Formula & Space group & Case & Functional & Remark & Result & experiment \\
\hline
Cu2In & I4/mmm & - & PBEsol+D3 & doubtful: it includes the strain energy of another functional's geometry & ΔH_f 0.00 eV per atom & Cu2In (η, P63/mmc): formation enthalpy -0.0829 eV/atom \\
K3SeTaTe3 & R3m & under uniaxial strain of +1.6% in the [1-100] direction & HSE06 hybrid DFT & - & V/N 38.7 Å³/atom & - \\
Bi2HgSn & I-42d & - & GGA-PBEsol & - & ΔH_f 0.13 eV per atom & - \\
Au2BiCs4Sb & Amm2 & - & GGA-PBEsol & - & ΔH_f -0.46 eV per atom & - \\
ordered Ga0.625Al0.375Sb0.5As0.5 & Amm2 & under uniaxial strain of -3% in the [100] direction & DFT-LDA & - & calculated E_gap 0.00 eV & - \\
Ti2Ru2C3 & C2/m & - & r2SCAN meta-GGA & - & Ru-site bond length averaged over the 4 nearest neighbours 2.041 Å & - \\
Cd5MgS6 & Cm & (010) biaxial strain, ε_∥ = -3.6%, ε_⊥ = 0 & BEEF-vdW & - & total energy per atom referenced to zero strain 28.07 meV per atom; average in-plane stress (tensile positive) -4.802 GPa & - \\
NbW3 & Immm & under an applied pressure of 2 GPa & SevenNet-0 (machine-learned potential) & without LO-TO splitting & ω_max(Γ) 189 1/cm & - \\
Cu2ScZn & Fm-3m & - & PET-OMAD-S (machine-learned potential) & - & V/N 14.1 Å³/atom & - \\
NbS2 & Cm & - & r²SCAN+D3(BJ) & - & calculated E_gap 0.00 eV & NbS2 (P63/mmc): band gap 0 eV (a metal, no gap) \\
PdNi2Zn3 & P4/mmm & - & r²SCAN+rVV10 & - & V/N 12.2 Å³/atom & - \\
SbSc & P6_3/mmc & under an applied pressure of 1 GPa & r²SCAN+rVV10 & - & V/N 25.5 Å³/atom & SbSc (Fm-3m) at ambient pressure: volume 25.14 Å³/atom (diffraction) \\
Fr2PI3Br2 & Cm & - & PET-MAD-S 1.6 (machine-learned potential) & - & transverse acoustic velocity v_T in polycrystalline form 1.136 km/s; θ_D from the mean sound velocity 106.0 K & - \\
Ba3MgO & Pm-3m & (001) biaxial strain, ε = +2% & r2SCAN meta-GGA & without LO-TO splitting & ω_max(Γ) 164 1/cm & - \\
AlCaIn & P-62m & - & PET-OMat-S (machine-learned potential) & - & incompressibility 42 GPa & - \\
Cd4Se5Sn & I4/mmm & +2% strain along the [110] axis, no transverse cell relaxation & HSE06 hybrid DFT & - & D(E) averaged from about 0.2 eV below to about 0.2 eV above E_F 0.095 states/eV per atom; total energy per atom referenced to zero strain 3.143 meV per atom; σ (uniaxial, tension positive) 2.058 GPa & - \\
ordered Mg0.2Cd0.2Hg0.6S & R3m & (10-10) biaxial strain, ε_∥ = -4.5%, ε_⊥ = 0 & GGA-PBEsol & without LO-TO splitting & ω_max(Γ) 399 1/cm & - \\
AlIn3Se8 & Cm & - & DFT-LDA & doubtful: it includes the strain energy of another functional's geometry & ΔH_f -0.42 eV per atom & - \\
AgCuLa4Mg6 & Fmm2 & - & HSE06 hybrid DFT & - & longitudinal acoustic velocity (polycrystalline average) 3.711 km/s; transverse acoustic velocity v_T in polycrystalline form 2.057 km/s; θ_D from the mean sound velocity 227.5 K & - \\
hcp Al & P63/mmc & +2.4% shear strain between [1-100] and [0001] & EAM (force field) & - & minimum optical phonon frequency ω_min at the Γ point (imaginary modes negative) 120.2 1/cm & - \\
CHf2Zn & P6_3/mmc & - & GGA-PBEsol & - & minimum optical phonon frequency ω_min at the Γ point (imaginary modes negative) 32.97 1/cm; basal-plane ρ_e-ph at 300 K 32.02 μΩ-cm; phonon contribution to the c-axis resistivity at 300 K 131.0 μΩ-cm; EPC constant λ 0.657; mean free path l_e of conduction electrons at 300 K 3.688 nm & - \\
NbAu2 & I4/mmm & - & WC & without LO-TO splitting & ω_max(Γ) 200 1/cm & - \\
CuHfSi2 & P4/nmm & - & HSE06 hybrid DFT & - & ΔH_f -0.48 eV per atom & - \\
C4Ta2TiW & Amm2 & - & r2SCAN meta-GGA & - & electrical resistivity at 300 K 122.2 μΩ-cm & - \\